{"compound": "Al5 Ge1 Na1", "space_group": "P4/nmm, tetragonal", "system": "wavelength: 633, thickness: 10", "method": "r2SCAN+rVV10, for the best-conducting or the mean polarisation", "ħω_p of the lowest plasmon (most conductive polarisation or polarisation average) [eV]": 15.17}
{"compound": "vacancy-ordered double perovskite cesium zirconium iodide", "method": "r2SCAN meta-GGA", "ΔE_f [eV per atom]": -1.48}
{"compound": "Ca1 Ge2 Zn2", "space_group": "I4/mmm, tetragonal", "system": "element: Ca", "method": "PET-MAD, harmonic, on a structure that the potential relaxed and DFT didn't", "lowest Γ-point optical phonon frequency from a machine-learned potential (negative if imaginary) [cm^-1]": -57, "highest Γ-point phonon frequency without LO-TO splitting (machine-learning potential) [cm^-1]": 236, "lowest vibrational wavenumber among modes that double the unit cell (machine-learned force field, negative when imaginary) [cm^-1]": -47, "imaginary soft-mode frequency from an ML potential (most negative value, 0 if none) [cm^-1]": -57, "MLIP maximum phonon frequency [cm^-1]": 241}
{"compound": "gallium antimonate", "space_group": "P2_1/c, monoclinic", "method": "r2SCAN+rVV10 with independent particles and HSE06's gap", "ε_∞ (IPA)": 3.75, "Abbe number": 36.9, "polarization anisotropy of the absorption onset [eV]": 0.88, "theoretical maximum solar cell efficiency for a film 500 nm thick [%]": 0.3, "absorption coefficient at 589 nm [per μm]": 0.00}
{"compound": "H6 La1 Sc1", "space_group": "R-3, rhombohedral", "method": "r2SCANh", "average volume per atom [Å³/atom]": 9.8}
{"compound": "PdIBr", "space_group": "Pc", "method": "r2SCAN+rVV10", "lightest principal electron mass [mₑ]": 0.37, "m*_e along the heaviest axis [mₑ]": 0.78, "electron density-of-states effective mass [mₑ]": 0.79, "splitting between the lowest and next conduction bands at the conduction band minimum [eV]": 0.52, "closest approach in energy of the next band to the lowest conduction band in the vicinity of the CBM [eV]": 0.16, "effective hole mass m_h* along the direction of smallest mass [mₑ]": 0.77}
{"compound": "Th2CH3", "space_group": "R-3m, rhombohedral", "method": "r2SCAN meta-GGA", "calculated energy band gap [eV]": 0.00}
{"compound": "BaMgSn", "space_group": "P4/nmm", "method": "r2SCAN meta-GGA", "total magnetic moment per atom [μ_B/atom]": 0.00}
{"compound": "BaCa2I6", "space_group": "P-31m", "method": "the Bethe-Salpeter equation (on r2SCAN's bands)", "total oscillator strength per unit volume of the lowest-energy bright exciton [per nm³]": 0.23, "ΔE_ST [meV]": 72.1, "BSE binding energy of the lowest singlet exciton [eV]": 0.780, "splitting between the lowest singlet and the lowest bright exciton [meV]": 198}
{"compound": "In2 S1 Se1", "space_group": "R3m, rhombohedral", "method": "optB86b-vdW", "ρ [g/cm3]": 5.03, "signed distance to the hull of all other phases (positive above) [meV/atom]": 15}
{"compound": "Mo3 Ti4 Zn1", "space_group": "R-3m, rhombohedral", "method": "r2SCAN meta-GGA", "ρ [g/cm3]": 7.11, "cohesive energy [eV per atom]": 4.66, "density of states at the Fermi energy [per eV per atom]": 0.808}
{"compound": "Au4 Si2 Y1", "space_group": "Cmmm, orthorhombic", "method": "DFT (PBEsol)", "phonon-limited temperature coefficient of resistivity α (300 K) [% per K]": 0.35}
{"compound": "Ag3I2Cl", "space_group": "Imm2", "method": "r2SCAN+rVV10", "ρ [g/cm3]": 5.43, "signed distance to the hull of all other phases (positive above) [meV/atom]": 48, "cohesive energy [eV per atom]": 2.64}
{"compound": "scandium dihydride", "space_group": "Pnma, orthorhombic", "method": "r2SCAN meta-GGA", "maximum magnetic moment on an individual atom [μB]": 0.32, "absolute spin polarisation at the Fermi level [%]": 8}
{"compound": "Au2 Cl7 Y1", "space_group": "P1, triclinic", "method": "r2SCAN+D4", "ΔE_f [eV per atom]": -1.28}
{"compound": "Cu1 Hf1 Na1 Se3", "space_group": "Cmcm, orthorhombic", "method": "HSE06 hybrid DFT", "calculated smallest valence-to-conduction band separation at the same k-point [eV]": 1.13, "ρ [g/cm3]": 6.28, "signed distance to the hull of all other phases (positive above) [meV/atom]": 18, "experiment": "Cu1 Hf1 Na1 Se3 (P21/m): band gap = 1.3 eV (powder, diffuse reflectance)"}
{"compound": "aluminum tantalate", "space_group": "I4_1md, tetragonal", "system": "temperature: 300, grain: 20", "method": "Boltzmann equation in r2SCAN", "isotropic average of the lattice thermal conductivity tensor at 300 K (Boltzmann transport, r2SCAN meta-GGA) [W/m·K]": 10.84, "r2SCAN lattice thermal conductivity at 300 K for a grain size of 20 nm [W/m·K]": 4.3, "experiment": "AlTaO4 (C2/m): thermal conductivity = 3.9 W/(m K) (polycrystal, 94.5% dense, 298 K, laser flash with DSC heat capacity)"}
{"compound": "CuBe2AlB2", "space_group": "P-4m2", "method": "DFT (PBEsol)", "resistivity of a square wire of width 8 nm at 300 K [μΩ cm]": 17.4}
{"compound": "Li1 Na1 S2 Zn1", "space_group": "P3m1, trigonal", "method": "evGW0 from r2SCAN", "minimum direct band gap (evGW0) [eV]": 4.08, "experiment": "Li1 Na1 S2 Zn1 (alloy, P-3m1): band gap = 3.41 eV (UV-Vis transmission)"}
{"compound": "LaNiH6", "space_group": "R-3m", "method": "r2SCAN meta-GGA", "ΔE_f [eV per atom]": -0.31}
{"compound": "F3 I1 Sn2", "space_group": "C222_1, orthorhombic", "method": "r2SCAN meta-GGA", "average volume per atom [Å³/atom]": 23.4, "experiment": "F3 I1 Sn2 (Cmcm): volume = 22.97 Å³/atom (diffraction)"}
{"compound": "Al1 Ba4 Si3", "space_group": "C2/m, monoclinic", "method": "r2SCAN meta-GGA", "remark": "the magnetic order is undecided", "total magnetic moment per atom [μ_B/atom]": 0.06}
{"compound": "P2 Rb1 Ru2", "space_group": "I4/mmm, tetragonal", "method": "r2SCAN meta-GGA", "ρ [g/cm3]": 5.41, "signed distance to the hull of all other phases (positive above) [meV/atom]": -90, "cohesive energy [eV per atom]": 4.76, "density of states at the Fermi energy [per eV per atom]": 0.44}
{"compound": "Tb1 Tl7", "space_group": "Fm-3m, cubic", "method": "PBEsol, Reuss's bound at 300 K", "Reuss-averaged bulk modulus at 300 K (PBEsol) [GPa]": 41.7}